Relaxed structures from a DFT study of BAs (F-43m) with Se on 1.56% of the As sites (5.7×10²⁰ cm⁻³); periodic array of neutral dopants, at the undoped r2SCAN lattice

They can include metastable forms, forms that only their symmetry keeps from distorting, and reference structures, such as a clean host or a free molecule. Many lattices were held, and may come from another functional.

A doped cell (63 As, 64 B and 1 Se atoms), relaxed in r2SCAN on the undoped crystal's lattice:
128
Lattice="0 9.5689 9.5689 9.5689 0 9.5689 9.5689 9.5689 0" pbc="T T T"
B 4.784 4.785 -0.001
As 1.204 1.186 1.189
As 3.59 3.588 1.196
As 5.981 5.979 1.196
As 8.382 8.365 1.189
B 4.786 2.393 2.392
B 7.176 4.783 2.392
As 3.592 1.196 3.588
As 1.204 3.596 3.598
As 5.981 3.588 3.589
As 3.588 5.981 3.59
As 8.373 5.977 3.588
As 5.973 8.365 3.598
As 10.772 8.365 3.579
Se 8.373 10.765 3.588
B 4.786 -0.001 4.785
B 2.397 2.392 4.784
B 7.177 2.392 4.784
B 4.785 4.783 4.783
B 9.569 4.783 4.785
B 7.177 7.172 4.784
B 11.963 7.175 4.789
B 9.6 9.537 4.816
As 5.981 1.196 5.98
As 3.59 3.59 5.982
As 8.373 3.588 5.98
As 1.198 5.983 5.982
As 5.979 5.979 5.982
As 10.765 5.979 5.98
As 3.586 8.371 5.982
As 8.363 8.365 5.988
As 13.159 8.373 5.98
As 5.973 10.755 5.988
As 10.772 10.775 5.988
As 8.382 13.165 5.988
B 7.176 -0.001 7.175
B 4.785 2.391 7.176
B 9.569 2.393 7.175
B 2.392 4.784 7.177
B 7.178 4.783 7.176
B 11.962 4.785 7.177
B 4.785 7.177 7.177
B 9.574 7.175 7.178
B 14.353 7.176 7.177
B 7.177 9.569 7.182
B 11.963 9.564 7.178
B 9.568 11.961 7.182
As 8.373 1.196 8.369
As 5.979 3.59 8.371
As 10.765 3.588 8.371
As 3.588 5.981 8.373
As 8.371 5.981 8.373
As 13.157 5.981 8.373
As 1.198 8.371 8.371
As 5.979 8.371 8.375
As 10.765 8.373 8.375
As 15.55 8.373 8.371
As 3.588 10.763 8.373
As 8.373 10.765 8.377
As 13.157 10.767 8.373
As 5.981 13.157 8.375
As 10.766 13.159 8.375
As 8.375 15.549 8.373
B 7.177 2.392 9.564
B 11.963 2.397 9.567
B 4.785 4.784 9.569
B 9.574 4.786 9.567
B 2.392 7.177 9.569
B 7.178 7.178 9.57
B 11.962 7.176 9.568
B 16.741 7.175 9.567
B 4.785 9.57 9.57
B 9.569 9.568 9.571
B 14.352 9.564 9.567
B 7.176 11.962 9.571
B 11.96 11.96 9.57
B 9.568 14.352 9.57
As 8.363 3.596 10.758
As 5.979 5.983 10.764
As 10.765 5.983 10.765
As 3.59 8.371 10.764
As 8.373 8.374 10.766
As 13.155 8.373 10.765
As 5.981 10.765 10.766
As 10.764 10.765 10.766
As 15.542 10.775 10.758
As 8.373 13.156 10.766
As 13.155 13.159 10.764
As 10.766 15.547 10.764
B 9.6 2.424 11.93
B 16.714 9.537 11.93
B 7.177 4.79 11.962
B 11.963 4.786 11.956
B 4.785 7.178 11.962
B 9.569 7.178 11.961
B 14.352 7.175 11.956
B 2.397 9.569 11.962
B 7.177 9.569 11.961
B 11.959 9.568 11.961
B 9.569 11.961 11.961
B 14.348 11.961 11.962
B 11.96 14.352 11.962
B 9.568 16.74 11.962
As 15.542 13.165 13.148
As 8.373 5.984 13.157
As 5.981 8.374 13.157
As 10.764 8.374 13.157
As 8.373 10.765 13.157
As 13.153 10.765 13.157
As 10.764 13.156 13.157
As 13.157 15.549 13.155
B 9.568 4.79 14.353
B 7.176 7.178 14.354
B 11.96 7.178 14.352
B 9.569 9.569 14.353
B 14.348 9.569 14.353
B 11.959 11.962 14.354
B 16.714 11.993 14.385
B 14.352 14.355 14.358
As 8.373 8.374 15.549
As 10.764 10.765 15.549
As 13.155 13.157 15.549
As 15.55 15.551 15.549
B 9.568 7.178 16.744
B 11.96 9.57 16.744
B 14.352 11.966 16.747
B 16.741 14.355 16.747
B 9.568 9.569 19.133
